DFT-r2SCAN predicts that Sc2ZrC2 (R-3m) has a volume of 16 Å³ per atom.
DFT-r2SCAN gives Ti4MoCo (Cmmm) a volume of 16 Å³ per atom.
DFT-r2SCAN predicts that BrGd3O8Si2 (Pnma) has a volume of 14 Å³ per atom.
DFT-r2SCAN gives LaMgRh (Pnma) a volume of 23 Å³ per atom. In experiments on it, the volume is 22.64 Å³/atom (diffraction).